Zr3CoSi3 (C2/m, monoclinic) was studied in DFT (r2SCAN), where its spectral bandwidth of optical hyperbolicity equals 0.00 eV, its C* value in CIELAB colour space equals 4, its CIELAB L* equals 75, its a* equals 2, its CIE b* equals 4 and its lowest of the three principal plasma energies equals 1.56 eV.
Within DFT (r2SCAN), LaScGe2O7 (P21/c) is found to have a formation energy per atom of -2.8 eV/atom.
BaCaSn (Pnma, orthorhombic) was studied in derived from AMSET without the carriers' screening of phonons (r2SCAN's bands fitted to HSE06's, with spin-orbit coupling), and from the phonons' Boltzmann equation (r2SCAN+rVV10), where its maximum p-type thermoelectric figure of merit at 900 K (κL scaled from 300 K) equals 0.708.
Within r2SCAN+rVV10, the (21-31) surface of HoAu3Al7 (R-3c) is found to have a γ_surf of 1.5 J m⁻².
Within DFT (r2SCAN), a (100)-oriented surface of TiAs (Fm-3m, cubic) is found to have a γ_surf of 0.7 J m⁻².
As measured, CuN3 (I41/amd) has a formation enthalpy of 0.728 eV per atom. Within HSE06+D3, CuN3 (I41/amd, tetragonal) is found to have a formation energy per atom of 0.7 eV/atom.
Within DFT (r2SCAN), Zr2Te3 (P-31c) is found to have a shear modulus of 36 GPa and a Young's modulus of elasticity of 89 GPa.
Cs3AlO3 (P21/c, monoclinic) (gap: HSE06, wavelength: 589, thickness: 500) was studied in r2SCAN with independent particles and HSE06's gap, where absorption reaches 1 per μm (remark: 0.46 eV above the gap), where its photon energy at which the absorption coefficient reaches 1 μm⁻¹ equals 4.29 eV.
A (010)-oriented surface of Li2Si2O5 (Ccc2, orthorhombic) was studied in DFT (r2SCAN), where its E_vac − E_VBM equals 6.6 eV.
Pt5Ge (C2/m, monoclinic) was studied in DFT (r2SCAN), where its V/N equals 15 A^3/atom.
L12 NbAl3 was studied in r2SCAN+rVV10, where its shear modulus equals 79 GPa and its Young's modulus of elasticity equals 198 GPa.
Within PBE0, BaSr3O4 (Pm-3m, cubic) is found to have a magnetization M of 0.0 Bohr magnetons per atom.
B1 InN was studied in hybrid DFT (HSE06) (remark: or more), where its smallest HSE06-calculated vertical energy difference between the electron band and the next band near the CB edge equals 3 eV and its HSE06 minimum same-k energy spacing from the lowest conduction band to the next near the conduction band minimum (up to 5 eV) equals 5.00 eV.
Within DD-r2SCANH with spin-orbit coupling, MgZnPtO4 (Imma, orthorhombic) is found to have an excess of the smallest direct bandgap over the fundamental bandgap at the DD-r2SCANH level of 0.00 eV.
Na5Pd2Tl5 (C2/m) was studied in Meep, on r2SCAN, where its extinction ratio of the wire-grid polarizer at 365 nm equals 16.3 dB and its transmittance of the wire-grid polarizer at 365 nm equals 61 %.
Within AMSET without the carriers' screening of phonons (r2SCAN's bands fitted to HSE06's, with spin-orbit coupling), zinc-blende AlP (F-43m) is found to have a relative contribution of polar optical phonons to electron scattering in the pure crystal at 600 K of 87 %, a thermoelectric power factor (PF) anisotropy ratio, best/worst axis, with electron doping optimised for the best axis (AMSET, T = 600 K) of 1.0, a peak n-type thermoelectric power factor S²σ at 600 K along the most favorable axis, from AMSET of 21.8 μW/(cm K²), an electrical conductivity σ calculated with AMSET for 10¹⁹ cm⁻³ electron doping at 600 K of 107 S/cm and an electron mobility at n = 10¹⁹ cm⁻³ and 600 K (AMSET) of 67 cm²/(V s).